ZrSi2-type HfSi2; r2SCAN, from the optical spectrum; plasma energy of the free electrons: 3.96 eV; vs experiment: plasma energy = 1.5 eV (Drude parameters from optical data collated by Nava et al.)